- InScN2 (R-3m, #166): HSE03 calculated widest gap near the Fermi level 1.942 eV, calculated gap between filled and empty levels 1.942 eV
- PbCdSTe (R3m, #160), (11-20) surface plane, 4.2 Å thick: r2SCAN meta-GGA mean distance to the nearest neighbour 2.627 Å, distance between the film's outermost nuclei 2.789 Å, shortest distance between two atoms 2.516 Å
- Al2Ga2InSb2As3 (Cm, #8): DFT-LDA hole mass (harmonic mean over directions) 0.094 m_e, energy of mixing from InGa2Al2Sb5 and InGa2Al2As5 in the Cm structure 14.18 meV/atom
- orthorhombic SrH2, (001) surface plane, 10.8 Å thick: HSE06@PBE electron affinity 1.0 eV
- NiPtGe2 (Pmc2_1, #26), (010) surface plane, 17.9 Å thick: GGA-PBE density of states within about 0.2 eV of the Fermi level 0.433 states/eV per atom
- Ga2ZnS4 (I-42m, #121), (101) surface plane, 4.7 Å thick: MACE-MPA-0 (machine-learned potential) surface energy 0.4 J/m2
- Ag (R-3m, #166), (0001) surface plane, 7.0 Å thick: GGA-PBEsol surface energy 1.0 J/m2 [experiment: Ag (Fm-3m): mean surface energy 1.1 J/m² (at the melting point)]
- Sn2CdMnCu4S8 (Amm2, #38): GGA-PBE density of states within about 0.4 eV of the Fermi level 0.118 states/eV per atom, spin polarisation near the Fermi level 0.94 %, largest spin moment on one atom 3.995 μB, energy of mixing from Cu2MnSnS4 and Cu2CdSnS4 in the I-42m structure 2.253 meV/atom
- Bi2Sb2SeTe5 (Pm, #6): SevenNet-l3i5+D3(BJ) (machine-learned potential) (remark: without LO-TO splitting) highest zone-center phonon 167 cm-1
- Y2Sc4InGaN8 (Fmm2): PET-OMat-S (machine-learned potential) transverse speed of sound in a polycrystal 4.177 km/s, elastic Debye temperature 595.4 K
- Ga5As4Sb (Imm2, #44): GGA-PBEsol lowest optical phonon at the zone centre (negative if imaginary) 50.71 cm⁻¹
- AlGa2P3 (Imm2, #44), neutral H(i) center, 30-atom supercell, elemental reference states: rSCAN (remark: doubtful: it includes the strain energy of another functional's geometry) formation energy 2.2 eV
- Mo2S3Se (Pm, #6), sheet, layer number N = 1: DFT-LDA ionization potential 6.0 eV
- CdGeN2 (P3m1, #156), (11-20) surface plane, 8.2 Å thick: GGA-PBEsol ionization potential 5.0 eV
- monoclinic HfO2 (P21/c), (010) surface, 7.7 Å film: HSE06@PBE ionization potential 4.9 eV
- Ga2Al2PSb3 (Amm2, #38): GGA-PBEsol density 4.600 g/cm³, mean distance to the nearest neighbour 2.522 Å, lattice constant a 4.222 Å, lattice constant b 8.449 Å, lattice constant c 11.94 Å, mean distance from Ga to its 4 nearest neighbours 2.582 Å
- AlIn2As2Sb (Imm2, #44): GGA-PBEsol lattice constant a 4.284 Å, lattice constant b 4.317 Å, lattice constant c 18.33 Å
- half-Heusler BiPtY: r2SCAN meta-GGA lattice constant a 6.706 Å, density 10.86 g/cm³, mean distance to the nearest neighbour 2.904 Å, shortest distance between two atoms 2.904 Å [experiment: a = 6.65 Å (half-Heusler, powder X-ray diffraction)]
- Al2Ru4NbTi (R-3m, #166), (10-10) surface plane, 5.0 Å thick: GGA-PBEsol work function 4.3 eV
- TaVC2 (P4/mmm, #123), (110) surface plane, 10.8 Å thick: GGA-PBEsol density of states within about 0.2 eV of the Fermi level 0.529 states/eV per atom
- Mo2WTaSe8 (Pmm2, #25), neutral W(Mo) center (site 2 of 2), 24-atom supercell, elemental reference states: optB88-vdW (remark: doubtful: it includes the strain energy of another functional's geometry) formation energy 0.4 eV
- Al2Sc3N5 (C2/m, #12): r2SCAN meta-GGA (remark: doubtful: it includes the strain energy of another functional's geometry) formation energy -1.8 eV/atom
- ZnMg2O3 (P-3m1, #164), (10-10) surface plane, 10.3 Å thick: WC electron affinity 3.8 eV
- PbZn3 (Pm-3m, #221): RPBE elastic Debye temperature 155.9 K
- Al2ZnMgSc2O8 (Imm2, #44): DFT-LDA energy of mixing from ScZnAlO4 and ScMgAlO4 in the Imma structure -1.364 meV/atom
- TaNbCN (Cm), (010) surface, 9.0 Å film: GGA-PBE density of states within about 0.2 eV of the Fermi level 0.571 states/eV per atom
- black As, sheet, number of layers: 5: PBE+D3(BJ) mean distance to the nearest neighbour 2.485 Å, height between the outermost atoms 24.09 Å, mean spacing of the layers 5.415 Å
- Ga2NAs (R3m, #160), Te(As) center, 14.3% Te doping: GGA-PBEsol lattice constant a 3.621 Å, lattice constant c 18.13 Å, mean distance from the doped site to its 4 nearest neighbours 2.573 Å, change in volume per atom 2.921 %
- InCuP2Se6 (P-31c, #163), sheet, layer number N = 1: PBEsol+D3(BJ) (remark: doubtful: it includes the strain energy of another functional's geometry) formation energy 0.0 eV/atom
- ZrAgCu4 (F-43m), Ta substituting for Zr, 1 in 4: GGA-PBEsol (remark: doubtful: the average over energy may be far from the value at the Fermi level itself, and can even change the other way) density of states within about 0.4 eV of the Fermi level 0.444 states/eV per atom
- GeSc2Te4 (I-4m2, #119): PET-OMAD-S (machine-learned potential) volume 28 Å³/atom
- HfNI (R-3m, #166), sheet, number of layers: 2: DFT-LDA electron affinity 4.3 eV